MgO (magnesium monoxide) (P42/mnm, No. 136); PET-OMAD-S (machine-learned potential); elastic tensor component C44 45.21 GPa; Poisson's ratio from the Hill-averaged bulk and shear moduli 0.358; vs experimental value: MgO (Fm-3m): Poisson's ratio = 0.175
3R-silver aluminium oxide, -0.5% isotropic strain within the (0001) plane; LAK; volume 11.3 Å3/atom; vs experimental value: unstrained AgAlO2 (P63/mmc): volume = 11.09 Å³/atom (diffraction)
Be1 Te2 Zn1 (I-42d, No. 122); hybrid DFT (HSE06) (remark: doubtful: it includes the strain energy of another functional's geometry); E_f -0.54 eV/atom
Be2CdPbSe4 (I-4); mBEEF; CBM effective mass 0.39 m₀
RuGe2 (C2/m), +0.5% uniaxial strain along [100]; DFT (LDA); DOS within ~0.2 eV of EF 0.236 states/eV per atom; strain-induced change in total energy 0.246 meV/atom; uniaxial normal stress (compression negative) 1.491 GPa
C3 Sc2 Zr4 (C2/m, No. 12); hybrid DFT (HSE06); DOS within ~0.2 eV of EF 0.506 states/eV per atom
Cd1 Hg1 Se6 Zn4 (P3m1, No. 156); PET-OMat-S+D3(BJ) (machine-learned potential) (remark: without LO-TO splitting); ω_max(Γ) 234 cm-1
Ba1 Ga1 Pt1 Sn2 (I4mm, No. 107); DFT (r2SCAN); phonon-limited in-plane resistivity ρab at room temperature 29.13 uOhm cm; c-axis electron-phonon resistivity at room temperature 21.51 uOhm cm; electron-phonon coupling constant λ 0.375; electronic MFP λe (T = 300 K) 10.95 nm
high-pressure clinoenstatite (MgSiO3) (C2/c), -1.5% biaxial strain in the (001) plane; DFT (r2SCAN); strain-induced change in total energy 3.563 meV/atom; ⟨σ∥⟩ (tension positive) -3.923 GPa
orthorhombic BeSiN2 (Pna21), +0.8% biaxial strain in the (001) plane; DFT (PBEsol); volume 8.4 Å3/atom; vs experimental value: unstrained BeSiN2 (Pna21): volume = 8.36 Å³/atom (diffraction)
F1 K2 O2 Rh1 (P-3m1, No. 164); PBE0; volume 13.9 Å3/atom
Mg1 Si4 Sr7 (P-43m, No. 215); hybrid DFT (HSE06) (remark: doubtful: it includes the strain energy of another functional's geometry); formation energy referenced to the Fm-3m phases of Mg2Si and Sr2Si 48.50 meV/atom